First-principles data

NbW2CN2 (space group P-6m2) (-1.2% uniaxial strain along [0001]) was studied in PET-OMAD-S (machine-learned potential), where its volume equals 10 Å³/atom.
ordered CeSn$_{0.5}$Si$_{0.5}$O$_{4}$ (space group I$\bar{4}$m2, #119) ((110)-plane biaxial strain: +1%) was studied in GGA-PBE, where its lowest optical phonon at the zone centre (negative if imaginary) equals 80.12 cm⁻¹.
CaPd$_{5}$ (space group P6/mmm, #191) ((0001)-plane biaxial strain: -1.6%) was studied in SevenNet-0 (machine-learned potential), where its volume equals 18 Å³/atom. Experiment gives unstrained CaPd5 (P6/mmm) a volume of 16.15 Å³/atom (diffraction).
ZrMnCoAl (space group F$\bar{4}$3m, #216) was studied in rSCAN, where its density of states at the Fermi level equals 0.179 states/eV per atom, its mean Fermi velocity equals 5.454 10⁵ m/s, its spin polarisation near the Fermi level equals 98.28 % and its largest spin moment on one atom equals 3.786 μB.
Within rev-vdW-DF2, ZnSnO2 (space group P4mm) (at 2 GPa) is found to have a volume of 16 Å³/atom.
Within optB88-vdW, cubic aluminum nitride (space group F$\bar{4}$3m, #216) (at 3 GPa) is found to have a calculated smallest direct gap of 4.430 eV. Measurements on AlN (F-43m) find a smallest direct gap of 5.93 eV (film, spectroscopic ellipsometry).
LaAs$_{2}$FeO$_{6}$ (space group R3m, #160) was studied in GGA-PBEsol, where its density equals 4.394 g/cm³, its mean distance to the nearest neighbour equals 1.878 Å, its lattice constant a equals 5.826 Å, its lattice constant c equals 17.00 Å and its mean distance from the As site to its 3 nearest neighbours equals 1.820 Å.
Within LDA, delta′-NbN (space group P63/mmc) (+1.6% uniaxial strain along [1-100]) is found to have a density of states within about 0.2 eV of the Fermi level of 0.303 states/eV per atom and a mean Fermi velocity of 4.173 10⁵ m/s.
Within GGA-PBE, beta-cobalt (AFM stacking of FM (001) layers) is found to have a density of states within about 0.4 eV of the Fermi level of 2.130 states/eV per atom and a largest spin moment on one atom of 0.000 μB. Measurements on Co (cubic close-packed (fcc), nanocrystalline, Fm-3m) find an ordered moment of 1.8 μB (film, 21.6 nm, for Co, 300 K, SQUID magnetometry).
Within GGA-PBEsol, InAl$_{5}$As$_{6}$ (space group P3m1, #156) (remark: doubtful) is found to have a static permittivity of 12.
Within rev-vdW-DF2, SnPb4SSe4 (space group I4mm) (remark: doubtful: the gap is so narrow that the bands may be crossed or inverted) is found to have a calculated smallest direct gap of 0.054 eV.
Within optB88-vdW, vanadyl molybdate (space group I4mm, #107) is found to have an energy of formation of -2.2 eV/atom.